DFT results

crystal	symmetry	system	functional	remark	result	experimental value
AlPO4	P21	-3% biaxial strain in the (010) plane	DFT (LDA)	-	cell volume per atom 13 Å³/atom	unstrained AlPO4 (P3221): volume = 12.88 Å³/atom (298 K, diffraction)
rhombohedral K3Cu3As2	#166	under biaxial strain of -1.5% in the (0001) plane	GLLB-SC	-	conduction-band effective mass 0.45 m0	-
trigonal Hf2TiO6	#164	-	DFT-PBEsol	-	heat of formation -3.3 eV atom⁻¹	-
tetragonal BaZrO2Se	#123	-	DFT-PBEsol	-	stiffness matrix element C33 175.1 GPa; stiffness matrix element C44 34.41 GPa; polycrystalline Poisson's ratio ν (Hill average) 0.258; aggregate compressional wave velocity VP 5.715 km s⁻¹; speed of sound (shear waves, polycrystal) 3.263 km s⁻¹; Debye temperature derived from elastic moduli 402.6 K	-
monoclinic Bi3SbTe6	#6	+2.4% uniaxial deformation along [100]	SCAN	-	calculated Eg (direct) 0.260 eV	-
tetragonal LiNiH2	#123	at 10 GPa	MS2	-	calculated E_gap 0.0 eV	-
Mg3CdZn2Se6	P3m1	-	DFT-PBEsol	-	Debye temperature derived from elastic moduli 229.2 K	-
rhombohedral Cd2SnGeO6	#146	under biaxial strain of +1.6% in the (0001) plane	HSE06@PBE	-	calculated E_gap 2.4 eV	-
w-aluminum nitride	-	under biaxial strain of -0.5% in the (0001) plane	MEAM (force field)	-	cell volume per atom 10 Å³/atom	unstrained AlN (P63mc): volume = 10.43 Å³/atom (diffraction)
CuMnO2	P-1	+4.5% biaxial strain in the (001) plane, other dimensions held	MACE-MPA-0 (machine-learned potential)	-	strain energy 29.39 meV per atom; mean in-plane normal stress in the tension-positive convention 7.954 GPa	-
hexagonal lithium arsenide	#194	lattice parameters set to Li3P values	B3PW91	-	calculated E_gap 1.7 eV	-
Ga4TeSeS2	P3m1	-	MACE-MPA-0+D3(BJ) (machine-learned potential)	-	heat of formation -0.6 eV atom⁻¹	-
orthorhombic InB5As6	#38	at 1.5 GPa	GFN1-xTB (tight binding)	doubtful: it relaxed to a cell whose proportions differ from the given one's by over 8%	density of electronic states g(E) within roughly 0.4 eV on either side of the Fermi level 0.134 states/eV per atom	-
GaBAsSb	Pmm2	-	DFT-PBE	-	G_VRH 48.54 GPa; Hill-averaged Young's modulus 119.1 GPa	-
LiBGeO4	I-4	-2.4% biaxial strain in the (001) plane	DFT-PBEsol	-	cell volume per atom 10 Å³/atom	unstrained LiBGeO4 (I-4): volume = 9.99 Å³/atom (diffraction)
Heusler LiPd2Ge	#225	-	PW91	-	density of electronic states g(E) within roughly 0.2 eV on either side of the Fermi level 0.455 states/eV per atom; mean Fermi velocity ⟨vF⟩ 7.089 10⁵ m/s	-
tetragonal Ba3O2Se	#139	-	RPBE+D3	-	calculated Eg (direct) 1.857 eV	-
monoclinic GeWSe4	#10	lattice parameters set to SnWSe4 values	rev-vdW-DF2	-	density of electronic states g(E) within roughly 0.2 eV on either side of the Fermi level 0.416 states/eV per atom	-
orthorhombic Mg2Cd2STe3	#25	-	DFT-PBEsol	-	cell volume per atom 31 Å³/atom	-
rhombohedral MgAl	#166	+1.5% uniaxial deformation along [1-100]	DFT-PBEsol	-	lattice parameter a 3.068 Å; cell length c 14.35 Å; mass density 2.204 g/cm³; average nearest-neighbor distance ⟨dNN⟩ 2.967 Å; minimum first-shell distance around Mg 2.967 Å; largest Mg–ligand distance in the first coordination shell 3.068 Å	-
trigonal SrMg2Bi2	#164	lattice parameters set to CaMg2Bi2 values	TPSS	-	reciprocal of the direction-averaged inverse hole effective mass 0.117 m0	-
B1 lead telluride	-	-	DFT-PBE	-	calculated Eg (direct) 0.801 eV	smallest direct gap = 0.32 eV (rocksalt, 300 K)
cubic ZrO2	Fm-3m	at 3 GPa	DFT-PBE	-	lattice parameter a 5.081 Å; mass density 6.239 g/cm³; average nearest-neighbor distance ⟨dNN⟩ 2.200 Å; minimum first-shell distance around Zr 2.200 Å; largest Zr–ligand distance in the first coordination shell 2.200 Å; change in cell volume -1.220 %	ZrO2 (cubic, Fm-3m) at ambient pressure: a = 5.11 Å, density = 5.89 g/cm³ (single crystal, synthetic gem cubic zirconia)
hexagonal CrWN2	#189	-	revPBE	-	density of electronic states g(E) within roughly 0.4 eV on either side of the Fermi level 0.505 states/eV per atom; DOS spin polarization near EF 38.70 %; largest local spin magnetic moment μ_spin 1.461 Bohr magnetons	-